DFT results

hybrid DFT (HSE06) predicts that CsBi(CO3)2 (P21, monoclinic) (remark: relaxed again to an a axis 14% longer than its try's) has a strongest infrared line in HSE06 of 1376 cm⁻¹ and a highest vibration at Γ, without the longitudinal shift, in HSE06 of 1616 cm⁻¹.
hybrid DFT (HSE06) predicts that nickel(II) chromate (Cmcm, orthorhombic) has a strongest infrared line in HSE06 of 803 cm⁻¹, a strength of the strongest infrared line in HSE06 of 1658 km/mol per formula unit, a strength per volume of all the infrared lines in HSE06 of 61.37 km/mol per Å³, a share of the strongest infrared line in the strength of all, in HSE06 of 38 % and a highest vibration at Γ, without the longitudinal shift, in HSE06 of 1032 cm⁻¹. Measurements on NiCrO4 (Cmcm) find a highest zone-centre phonon of 925 cm⁻¹ (powder, infrared absorption).
hybrid DFT (HSE06) predicts that K2ZrO3 (Cmc21) has a strongest infrared line in HSE06 of 363 cm⁻¹, a strength of the strongest infrared line in HSE06 of 1362 km/mol per formula unit, a strength per volume of all the infrared lines in HSE06 of 30.89 km/mol per Å³, a share of the strongest infrared line in the strength of all, in HSE06 of 41 % and a highest vibration at Γ, without the longitudinal shift, in HSE06 of 740 cm⁻¹.
hybrid DFT (HSE06) gives rock salt silver monochloride (Fm-3m, cubic) a strongest infrared line in HSE06 of 94 cm⁻¹, a strength of the strongest infrared line in HSE06 of 229 km/mol per formula unit, a strength per volume of all the infrared lines in HSE06 of 5.22 km/mol per Å³, a share of the strongest infrared line in the strength of all, in HSE06 of 100 % and a highest vibration at Γ, without the longitudinal shift, in HSE06 of 94 cm⁻¹. As measured, it has a highest zone-centre phonon of 119 cm⁻¹ (25 K, far-infrared reflection).
hybrid DFT (HSE06) predicts that delafossite CuCoO2 (R-3m) has a strongest infrared line in HSE06 of 616 cm⁻¹, a strength of the strongest infrared line in HSE06 of 1238 km/mol per formula unit, a strength per volume of all the infrared lines in HSE06 of 39.33 km/mol per Å³, a share of the strongest infrared line in the strength of all, in HSE06 of 80 % and a highest vibration at Γ, without the longitudinal shift, in HSE06 of 752 cm⁻¹.
hybrid DFT (HSE06) gives nickel(II) selenate (Cmcm, orthorhombic) a strongest infrared line in HSE06 of 785 cm⁻¹, a strength of the strongest infrared line in HSE06 of 780 km/mol per formula unit, a strength per volume of all the infrared lines in HSE06 of 39.98 km/mol per Å³, a share of the strongest infrared line in the strength of all, in HSE06 of 27 % and a highest vibration at Γ, without the longitudinal shift, in HSE06 of 971 cm⁻¹.
HSE06+D3 predicts that α-SnS (Pnma) (remark: relaxed again to a c axis 6% shorter than its try's, with a line 90% as strong at 188 cm⁻¹) has a strongest infrared line in HSE06 of 158 cm⁻¹.
hybrid DFT (HSE06) predicts that ZnMnO2 (I-42d, tetragonal) has a strongest infrared line in HSE06 of 387 cm⁻¹, a strength of the strongest infrared line in HSE06 of 1360 km/mol per formula unit, a strength per volume of all the infrared lines in HSE06 of 40.07 km/mol per Å³, a share of the strongest infrared line in the strength of all, in HSE06 of 68 % and a highest vibration at Γ, without the longitudinal shift, in HSE06 of 534 cm⁻¹.